When PtPdGeSi (P21/m) is calculated with AM05, the volume is 15 Å³/atom.

We ran DFT-PBEsol on AgNaBr2 (silver sodium bromide) (R-3m) (with the lattice vectors of AgNaCl2) (remark: without LO-TO splitting) and found that its highest zone-center phonon is 209 cm-1.

We ran PET-MAD-S 1.6 (machine-learned potential) on Ga2AlSb3 (gallium aluminum antimonide) (P3m1) and found that its shear modulus (Hill average) is 27.42 GPa, its Young's modulus (Hill average) is 69.47 GPa, its elastic constant C11 is 91.77 GPa, its elastic constant C12 is 31.10 GPa, its elastic constant C13 is 25.61 GPa and its elastic constant C33 is 98.25 GPa.

When TaVO5 (Pm) is calculated with revTPSS, the theoretical band gap is 0.6 eV.

When LaBiAl2O6 (lanthanum bismuth aluminum oxide) (R32) (+1.5% biaxial strain parallel to (0001), zero out-of-plane strain) is calculated with PET-OMAD-S (machine-learned potential), the energy relative to the unstrained cell is 6.970 meV/atom and the mean in-plane stress, positive in tension is 6.599 GPa.

When Ba2LaSbO6 (R-3) (+2% biaxial strain parallel to (0001), zero out-of-plane strain) is calculated with DFT-r2SCAN (remark: doubtful), the hole mass (harmonic mean over directions) is 5.249 m_e.

When a two-dimensional crystal of vanadium(IV) selenide (VSe2) (with the lattice vectors of VS2) is calculated with DFT (LDA), the mean distance to the nearest neighbour is 2.415 Å, the height between the outermost atoms is 3.258 Å and the mean distance from the Se site to its 3 nearest neighbours is 2.415 Å.

We ran DFT-PBE on LiAuS (lithium gold sulfide) (Fddd) ((100)-plane biaxial strain: +3%) and found that its volume is 20 Å³/atom. In the lab, unstrained LiAuS (Fddd) shows a volume of 18.69 Å³/atom (153 K, diffraction).

When Cu2IrGa (Fm-3m) (at 15 GPa) is calculated with DFT-PBEsol, the volume is 12 Å³/atom.

We ran GLLB-SC on half-Heusler TaFeSb and found that its electron effective mass is 0.38 m_e.

We ran DFT-PBEsol on ordered Ba0.5Sr0.5TiO3 (Amm2) (at 2 GPa) and found that its electron effective mass is 0.59 m_e.

When Ag2CoSiO4 (Pc) is calculated with PBE+U, the magnetic moment is 0.4 μB/atom.